Simulation summary

FeVO3(TeO3) in Pm
functional: DFT (PBE)
computed direct gap Eg^dir: 1.73 eV

Pa3Ir3Sb4 (protactinium iridium antimonide) in I-43d
functional: HSE06 hybrid DFT
computed direct gap Eg^dir: 1.21 eV

CsAuICl2 in I4/mmm
functional: HSE06 hybrid DFT
computed direct gap Eg^dir: 2.22 eV
density: 4.49 g/cm³
energy above the convex hull of competing phases: 24 meV per atom

SbPO4 in Fddd
functional: r2SCAN meta-GGA
computed direct gap Eg^dir: 4.53 eV

CrF3 (chromium fluoride) in Pm-3m
functional: DFT (PBE)
computed direct gap Eg^dir: 1.49 eV

CuVO2 in C2/m
functional: r2SCAN meta-GGA
computed direct gap Eg^dir: 0.61 eV

SrTiN2 (strontium titanium nitride) in P4/nmm
functional: HSE06 hybrid DFT
computed direct gap Eg^dir: 1.99 eV
density: 4.72 g/cm³
measured: band gap = 1.63 eV (polycrystal, optical absorption edge)

RbBiF6 (rubidium bismuth fluoride) in R-3
functional: HSE06 hybrid DFT
computed direct gap Eg^dir: 5.92 eV
density: 3.08 g/cm³

TmMoO4Cl in C2/m
functional: HSE06 hybrid DFT
remark: 4f levels left out
computed direct gap Eg^dir: 4.15 eV

TaAsO4 in Cc
functional: HSE06 hybrid DFT
computed direct gap Eg^dir: 4.15 eV

intermetallic HfRhBi in F-43m
functional: HSE06 hybrid DFT
computed direct gap Eg^dir: 0.81 eV

AcO(N3) in P4/nmm
functional: r2SCANh
computed direct gap Eg^dir: 5.56 eV
density: 6.09 g/cm³
energy above the convex hull of competing phases: 42 meV per atom